Formula  Symmetry  System  Theory  Average volume per atom [A^3/atom]  lab value
C3H6Cl6Si3  P-1, triclinic  pressure: 2 GPa  r²SCAN+D3(BJ)  15  C3H6Cl6Si3 (P-1) at ambient pressure: volume 17.37 Å³/atom (293 K, diffraction)
Al2NiCo  Fm-3m, cubic  -  DFT-r2SCAN  12  -
Al4In2As5Sb  P3m1, trigonal  pressure: 2 GPa  DFT-PBEsol  25  -
Zn2Hg4S3Te3  P3m1, trigonal  -  PET-MAD-S 1.6 (machine-learned potential)  28  -